Calculated properties

With DFT (PBEsol), we obtain for alpha-Sr2VO4 (I4/mmm) (+0.75% biaxial strain in the (110) plane) a V/N of 12.9 Å³ per atom. In experiments on unstrained Sr2VO4 (I4/mmm), the volume is 13.22 Å³/atom (diffraction).
With DFT (PBEsol), we obtain for ordered Si₀.₅Sn₀.₂₅Ge₀.₂₅ (P31m) (biaxial ε_∥ = -1%, (0001) plane) a V/N of 23.5 Å³ per atom.
Calculations on Pb₂SnI₆ (lead tin iodide) (P3̄m1) (+3% biaxial strain in (0001), no Poisson relaxation) with rVV10 (remark: without LO-TO splitting) yield a highest Γ-point phonon frequency of 126 1/cm.
With DFT-LDA, we obtain for Sn₂Si₄C₃Ge₃ (P3m1) (remark: doubtful: it includes the strain energy of another functional's geometry) a formation energy from the elements of 0.17 eV atom⁻¹.
With DFT-LDA, we obtain for B2 PdMn (biaxial ε_∥ = -1.5%, (110) plane) a magnetic moment of 0.00 μB per atom.
Calculations on CdInAlO₄ (cadmium indium aluminum oxide) (R3m) with TPSS (remark: doubtful: the differences between the cells may be largely numerical noise or rounding) yield a reciprocal of the direction-averaged inverse hole effective mass of 2.899 mₑ.
With rev-vdW-DF2, we obtain for ZrSn₂S₆ (zirconium tin sulfide) (C2/m) (biaxial ε_∥ = -2.25%, (001) plane) (remark: doubtful) a reciprocal of the direction-averaged inverse hole effective mass of 0.636 mₑ.
With SevenNet-l3i5 (machine-learned potential), we obtain for LaLuO₃ (lanthanum lutetium oxide) (P3m1) a stiffness matrix element C11 of 191.7 GPa, a stiffness matrix element C12 of 141.1 GPa, a stiffness matrix element C13 of 76.13 GPa, a stiffness matrix element C33 of 140.3 GPa and a stiffness matrix element C44 of 56.10 GPa.